PtTeO3 in P2_1/m; vdW-DF-cx; density: 8.09 g/cm³; energy above competing phases: 123 meV/atom
ordered Hf0.5Ti0.5WC2 (10-12) in P-3m1; r²SCAN; work function: 4.8 eV
Mg10Zn5RuF32 in Pmmm; r²SCAN; bulk modulus: 110 GPa
BeRh4Mg8B23 in Pm; r²SCAN; net magnetic moment: 0.0 μB/atom
Ir3Co17Th4 in P-62m; r²SCAN; volume: 15 Å³/atom
BaTm2O4 in P-6; HSE06 (remark: 4f levels left out); theoretical least direct gap: 4.11 eV; theoretical band gap with spin-orbit coupling: 3.99 eV
BiLa3N in P6_3/mmc; r2SCAN+rVV10; density: 8.02 g/cm³; energy above competing phases: 19 meV/atom; cohesive energy: 5.20 eV/atom; states at Fermi level: 0.64 per eV per atom
In2SeS2 in P-3m1; r2SCAN+rVV10; net magnetic moment: 0.0 μB/atom
La2GaN3 in C2/c; r2SCAN+rVV10; formation energy: -1.3 eV/atom
Si9N11 in P6/m; HSE06; theoretical least direct gap: 4.13 eV
Ir2Fe2Mg in P4/nmm; r²SCAN; volume: 14 Å³/atom
Li5AlTe4 in Pmmn; r²SCAN; distance from the electrons' edge to the other spin's: 0.00 eV; electrons' distance to the next band at their edge: 0.24 eV; holes' least distance to the next band, among the states near their edge: 0.04 eV; hole mass in the lightest direction: 0.35 mₑ; hole mass in the heaviest direction: 3.64 mₑ; distance from the holes' edge to the other spin's: 0.00 eV
TiSr2GeO6 (101) in P4/mmm; r²SCAN; surface energy: 1.1 J/m2
dellaite (Ca6Si3O13H2); r²SCAN; formation energy: -3.0 eV/atom
TiB2 (110) in I4_1/amd; PBEsol; surface energy: 3.7 J/m2
KFe12As6 in P-31m; r²SCAN; density: 6.59 g/cm³; energy above competing phases: 39 meV/atom; cohesive energy: 4.01 eV/atom; states at Fermi level: 0.49 per eV per atom
FeCu2S3 in Pnma; r²SCAN; volume: 18 Å³/atom
ZnNi12O16H10F4 in C2/m; r2SCAN+U; magnetisation: 0.00 T
Li2TeO4 in Pbcn, (110) surface; HSE06, as a correction to r2SCAN+rVV10; ionisation energy by HSE06: 8.24 eV; electron affinity by HSE06 at the most stable face: 4.00 eV
ordered Hf0.75Ti0.25B2O5 in P1; r²SCAN; density: 6.15 g/cm³; energy above competing phases: 24 meV/atom; cohesive energy: 7.03 eV/atom
Al2Zn3Sb2Te3 in C2; r2SCAN+rVV10; formation energy: -0.4 eV/atom
Cr2V (110) in I4/mmm; r²SCAN; work function: 4.6 eV
Pt2MgSc in Fm-3m; r²SCAN; formation energy: -1.1 eV/atom
ordered MgCd0.5Zn3.5TeO8 in C222_1; HSE06; formation energy: -1.6 eV/atom
NaPO3 in P-1, element: Na; r²SCAN; binding energy of the loosest Na atom: 5.88 eV; voltage for the loosest Na atom: 5.88 V; volume that the loosest Na atom takes up: -3.9 Å³; change of the cell's net moment with one Na atom removed: 1 μB; voltage at which the first Na leaves: 5.88 V
ordered MgW0.5Mo0.5N2 in P-6m2; HSE06; theoretical band gap: 1.0 eV
wolframite-type MoNiO4; r2SCAN+U+rVV10; volume: 11 Å³/atom
SrCN2 in I4/mcm; HSEsol; volume: 14 Å³/atom; vs experimental value: SrCN2 (R-3m): volume = 17.12 Å³/atom (293 K, diffraction)
ordered RbMg0.5Zn0.5F3 in P4/mmm; r²SCAN; formation energy: -3.2 eV/atom
Y2SiTe4 in R-3m; r2SCAN+D4; net magnetic moment: 0.0 μB/atom
TaSi4N7 in F-43m; r²SCAN; net magnetic moment: 0.0 μB/atom
V12Li5O30 in C2/m; r²SCAN (remark: the magnetic order is undecided); net magnetic moment: 0.1 μB/atom